First-principles data

When BiSb5Te6 (P3m1) is calculated with PET-OMAD-S+D3(BJ) (machine-learned potential), the shear modulus (Hill average) is 20.98 GPa, the Young's modulus (Hill average) is 55.06 GPa, the elastic constant C11 is 75.17 GPa, the elastic constant C12 is 28.42 GPa, the elastic constant C13 is 42.40 GPa and the elastic constant C33 is 62.32 GPa. We ran PBE+U on Ti2GeO6 (C2) and found that its volume is 17.2 Å³ per atom. When ordered Mg0.75Zn0.25O (Imm2) (uniaxial strain ε = +1% along [100]) is calculated with PBE, the theoretical band gap is 2.39 eV. When ordered SnS0.4Se0.6 (Immm) (at 0.5 GPa) is calculated with PBEsol, the lattice constant a is 4.133 Å, the lattice constant b is 5.852 Å, the lattice constant c is 20.64 Å, the density is 5.953 g/cm³, the mean distance to the nearest neighbour is 2.900 Å and the mean distance from the Sn site to its 6 nearest neighbours is 2.923 Å. We ran PBE on LiPdGa6 (P4/mmm) and found that its volume is 18.9 Å³ per atom. When ZnSbAsO (P4/nmm) (at 3 GPa) is calculated with PBEsol, the density of states within about 0.2 eV of the Fermi level is 0.131 states/eV per atom. We ran PET-OMat-S (machine-learned potential) on Ag3CuNi2Sn2 (Pm) and found that its formation energy is 0.03 eV per atom. When WTaSe2Te2 (P3m1) (at 2 GPa) is calculated with LDA, the density of states within about 0.2 eV of the Fermi level is 0.554 states/eV per atom. We ran LDA on TiSiO4 (P-3m1) (at 6 GPa) and found that its theoretical smallest direct gap is 3.251 eV. We ran PET-OMAD-S (machine-learned potential) on PbZn2 (P63/mmc) and found that its formation energy is 0.09 eV per atom. When ordered Si0.5Sn0.5 (I-4m2) is calculated with PET-OMAD-S (machine-learned potential), the volume is 21.1 Å³ per atom. We ran r²SCAN on melilite-type La2Si3N4O3 and found that its lowest optical phonon at the zone centre (negative if imaginary) is 76.43 cm⁻¹. When WSiO4 (I-4m2) is calculated with r²SCAN (remark: doubtful: it includes the strain energy of another functional's geometry), the formation energy is -2.11 eV per atom. We ran AM05 on ordered Mg0.4Zn0.6Se (R3m) and found that its formation energy is -0.82 eV per atom. When NaMoO2 (R-3m) is calculated with TPSS, the density of states within about 0.2 eV of the Fermi level is 0.271 states/eV per atom and the mean Fermi velocity is 6.251 10⁵ m/s. When ordered Si2.5Ge0.5C2 (Imm2) (-2.25% equibiaxial strain in (001)) is calculated with PBEsol, the density of states within about 0.2 eV of the Fermi level is 0.105 states/eV per atom, the energy relative to the unstrained cell is 13.85 meV/atom and the mean in-plane stress, positive in tension is -7.957 GPa. We ran PBEsol on Li4Mg (C2/m) (-3% equibiaxial strain in (001)) and found that its density of states within about 0.2 eV of the Fermi level is 0.486 states/eV per atom, its energy relative to the unstrained cell is 4.391 meV/atom and its mean in-plane stress, positive in tension is -0.920 GPa. We ran PBE on ZnGeP2 (I-42d) (lattice parameters set to CdGeP2 values) and found that its electron effective mass is 0.06 electron masses. When Ti4CN3 (Cmmm) (-0.5% equibiaxial strain in (100)) is calculated with PBEsol, the volume is 9.4 Å³ per atom. We ran PBEsol on BaSrTi2O6 (Pm) ((100) in-plane biaxial strain of +1.6%, no out-of-plane cell relaxation) and found that its mean distance to the nearest neighbour is 2.065 Å, its shortest distance from Ti to its first shell of neighbours is 1.829 Å and its longest distance from Ti to its first shell of neighbours is 2.247 Å. We ran MACE-MPA-0 (machine-learned potential) on InGaPSb (Pmm2) (on the lattice of InGaAsSb) and found that its bulk modulus is 40 GPa. We ran r²SCAN on LuAlO3 (Imma) (+1.5% shear strain between [100] and [010]) and found that its electron effective mass is 0.69 electron masses. When HfZrGeSiO8 (I-4) (uniaxial strain ε = +0.75% along [100]) is calculated with PET-MAD-S 1.6+D3(BJ) (machine-learned potential), the volume is 10.0 Å³ per atom. When Ge3Si (R3m) is calculated with GFN1-xTB (tight binding), the volume is 23.7 Å³ per atom. When Ca2Cd6SiGe (P4mm) (uniaxial strain ε = -0.8% along [001]) is calculated with PBEsol, the mean transverse strain is 0.294 %. When CsLiCrO4 (F-43m) (-1.5% equibiaxial strain in (111)) is calculated with HSEsol, the theoretical band gap is 4.12 eV. When TiNb2N3 (C2/m) is calculated with r²SCAN, the density of states within about 0.4 eV of the Fermi level is 0.422 states/eV per atom. We ran LDA on Ga4AlP2Bi3 (R3m) and found that its density is 6.317 g/cm³, its mean distance to the nearest neighbour is 2.492 Å, its lattice constant a is 4.181 Å, its lattice constant c is 51.81 Å and its mean distance from the Bi site to its 4 nearest neighbours is 2.657 Å. When Ta2O5 (Cmmm) (uniaxial strain ε = +2% along [010]) is calculated with LDA, the theoretical smallest direct gap is 2.750 eV. Measurements on unstrained Ta2O5 (Amm2) find a band gap of 4.0 eV (powder, diffuse reflectance). We ran PBE on Pt3Cu (Pmmm) (+1.2% uniaxial strain along [001]) (remark: doubtful) and found that its mean transverse strain is -0.460 %. When LaP3O9 (C2221) is calculated with r²SCAN (remark: doubtful), the hole mass (harmonic mean over directions) is 3.204 m_e. When Sn5MgS6 (P4mm) is calculated with HSE06@PBE, the theoretical smallest direct gap is 0.892 eV.